compound & space group & method & remark & enthalpy of formation [eV per atom] & experimental value \\
\hline
orthorhombic NbWS$_4$ & Cmmm, #65 & DFT-PBEsol & - & -0.72 & - \\
GeSi5N8 & Pm & vdW-DF2 & doubtful: it includes the strain energy of another functional's geometry & -0.92 & - \\
hexagonal Ta$_2$Al$_3$C$_4$ & P6$_3$/mmc, #194 & DFT-PBEsol & - & -0.30 & - \\
orthorhombic Hf$_3$SiO$_8$ & Amm2, #38 & DFT (LDA) & doubtful: it includes the strain energy of another functional's geometry & -3.60 & - \\
hexagonal Ba$_2$CuTe$_3$ & P-6, #174 & MS2 & doubtful: it includes the strain energy of another functional's geometry & -0.82 & - \\
Ba2NaRuO6 & Fm-3m & SevenNet-0 (machine-learned potential) & - & -1.85 & - \\
trigonal HgZnSTe & P3m1, #156 & SevenNet-0 (machine-learned potential) & - & -0.31 & - \\
YScInN3 & Imm2 & DFT-PBE & - & -1.12 & - \\
monoclinic Bi$_2$As$_2$Se$_3$Te$_3$ & Cm, #8 & PBE+D3(BJ) & - & -0.10 & - \\
tetragonal Ba$_2$HfO$_4$ & I4/mmm, #139 & DFT-PBE & - & -3.12 & - \\
hexagonal ZrW$_2$MoS$_8$ & P-6m2, #187 & PBE+D3(BJ) & - & -1.03 & - \\
tetragonal Ag$_4$HfS$_4$ & I-42m, #121 & DFT-PBE & - & -0.53 & - \\
monoclinic YFeVO$_4$ & P2$_1$/m, #11 & PBE+U & - & -2.73 & - \\
Ag2CoSn & Fm-3m & DFT (LDA) & - & 0.33 & - \\
monoclinic SnZnO$_2$ & C2/m, #12 & DFT-r2SCAN & doubtful: it includes the strain energy of another functional's geometry & -1.26 & - \\
CaCd2ZnO4 & Amm2 & MACE-MPA-0 (machine-learned potential) & - & -1.67 & - \\
AuCu7In4 & P-3m1 & SCAN & doubtful: it includes the strain energy of another functional's geometry & 0.00 & - \\
orthorhombic Te$_2$Ta$_2$S$_9$ & Fdd2, #43 & DFT-PBE & doubtful: it includes the strain energy of another functional's geometry & -0.33 & - \\
hexagonal SiTa & P6$_3$/mmc, #194 & DFT-PBEsol & - & -0.34 & - \\
orthorhombic In$_4$AlSbAs$_6$ & C222, #21 & PBE+rVV10L & doubtful: it includes the strain energy of another functional's geometry & -0.10 & - \\
orthorhombic In$_5$Ga$_3$N$_8$ & Cmm2, #35 & PET-MAD-S 1.6 (machine-learned potential) & - & -0.28 & - \\
trigonal Pb$_2$SnNb$_3$O$_9$ & P-3m1, #164 & DFT-PBEsol & - & -2.03 & - \\
trigonal TiMoS$_2$Se$_2$ & P3m1, #156 & DFT-PBEsol & doubtful: it includes the strain energy of another functional's geometry & -1.07 & - \\
hexagonal PbGe & P6$_3$/mmc, #194 & PET-MAD-S 1.6 (machine-learned potential) & doubtful: it relaxed to a cell whose proportions differ from the given one's by over 8% & 0.38 & - \\
tetragonal CaMn$_2$B$_2$O$_6$ & I4/mcm, #140 & PBE+U & - & -2.57 & - \\
orthorhombic CoAuAg$_2$ & Pmm2, #25 & PET-OMat-S (machine-learned potential) & - & 0.24 & - \\
L12 SnPt$_3$ & Pm-3m, #221 & DFT-PBEsol & - & -0.40 & formation enthalpy -200 kJ/mol (give or take 0.022, at 298 K, by direct calorimetry) \\
tetragonal Al$_2$Cu & P4/mmm, #123 & DFT-r2SCAN & doubtful: it includes the strain energy of another functional's geometry & -0.04 & Al2Cu (θ, I4/mcm): formation enthalpy -40.2 kJ/mol \\
rhombohedral SnCdSeTe & R3m, #160 & rVV10 & - & -0.37 & - \\
trigonal TaVN$_2$ & P3m1, #156 & DFT-r2SCAN & - & -1.11 & - \\
Ti7Ag3Al4 & P4mm & DFT-PBE & - & -0.22 & - \\
monoclinic RuFe & Cm, #8 & DFT-PBEsol & doubtful & 0.16 & - \\